Simulation summary

potassium telluride (K2Te) [Fm-3m] (uniaxially strained by -1% along [001]) was studied in DFT-r2SCAN (remark: doubtful), where its orientationally averaged effective hole mass (harmonic average) equals 2.609 m_0.
Within DFT-PBEsol, wurtzite ZnS [P63mc] is found to have an orientationally averaged effective hole mass (harmonic average) of 0.426 m_0, an isotropic shear modulus μ (Hill approximation) of 33.81 GPa, a Hill-averaged Young's modulus of 88.73 GPa, a second-order elastic constant C11 of 126.6 GPa and a second-order elastic constant C12 of 60.10 GPa. Experimentally, ZnS (P63mc) has a hole mass of 1.4 m_e (along c, top), a shear modulus of 33.3 GPa (single crystal), a Young's modulus of 87.3 GPa (single crystal), a C11 of 122 GPa (single crystal, ultrasonic) and a C12 of 59 GPa (single crystal, ultrasonic).
diamond (carbon) (uniaxially strained by +1.6% along [001], zero transverse strain) was studied in DFT-PBE, where its orientationally averaged effective hole mass (harmonic average) equals 0.342 m_0. Experiment gives C (diamond, Fd-3m) a hole mass of 1.1 m_e (single crystal, 1e+16 carriers per cm³, 300 K, type IIb, p-type, optical).
Within DFT-PBEsol, quartz (silica) [P3_121] ((0001) in-plane biaxial strain of -1%) (remark: doubtful) is found to have an orientationally averaged effective hole mass (harmonic average) of 3.309 m_0.